## Ra-Ca-Bi compound RaCa₂Bi₂ (space group Pnma, #62)
hybrid DFT (HSE06) results
calculated least direct gap: 0.14 eV

## CdZn(OH)4 (space group P21)
hybrid DFT (HSE06) results
calculated least direct gap: 3.77 eV

## Mg2AlTaO6 (space group R3)
DFT (r2SCAN) results
electronic permittivity by r2SCAN: 3.55

## barium magnesium fluoride (BaMg₂F₆) (space group P3̄1m, #162)
hybrid DFT (HSE06) results
calculated least direct gap: 9.08 eV
density: 3.67 g/cm³
energy above competing phases: -3 meV/atom

## Sr₂FeO₃Br (space group P4/nmm, #129)
PBEsol+DMFT at 600 K results
magnetic ions' share of the states at the poorer edge of that gap: 35 %

## Y-Ir-Pt-Ga compound Y₂Ir₃PtGa₄ (space group P4̄m2, #115)
DFT-PBE results
volume: 18 Å³ per atom

## rutile iron(II) fluoride
r²SCAN+U results
volume: 12 Å³ per atom
experiment: volume 12.17 Å³/atom (diffraction)

## Pd(BF₄)F (space group Cmcm, #63)
DFT (r2SCAN) results
volume: 16 Å³ per atom

## potassium lutetium mercury fluoride (KLuHgF₆) (space group Imm2, #44)
DFT (r2SCAN) results
volume: 15 Å³ per atom

## potassium lead sulfide (K₂PbS₃) (space group Cmc2₁, #36)
r²SCAN+rVV10 results
energy of formation: -0.9 eV per atom

## Ta4AlGe (space group P4/nbm)
DFT-PBE results
energy of formation: -0.3 eV per atom

## cesium indium chloride (CsInCl₃) (space group Fm3̄m, #225)
r²SCAN+rVV10 results
density: 3.63 g/cm³
energy above competing phases: 30 meV/atom
cohesive energy: 3.25 eV/atom